Compound	Space group	System	Theory	Mean atomic volume [Å³/atom]	experiment
Na3AuH4O4	Cm	-	DFT (PBEsol)	10.3	-
W₃VSi₄	Pmm2, orthorhombic	-	PET-OMAD-S (machine-learned potential)	14.2	-
cubic perovskite TiMgO₃	-	-	PBE+U	11.3	TiMgO3 (R-3): volume 10.25 Å³/atom (diffraction)
InPt₄Pr	F-43m, cubic	ε_biax = +1% in the (001) plane	MACE-MPA-0 (machine-learned potential)	19.4	-
GaCuAsBr	I2₁2₁2₁, orthorhombic	-	DFT-LDA	22.6	-
W₄RbCsO₁₂	F-43m, cubic	-	DFT-LDA	14.8	-
SnPb₄S₃Te₂	I4mm, tetragonal	-	DFT-LDA	27.9	-
Mn2Nb2O7	Fd-3m	-	PBE+U	12.8	-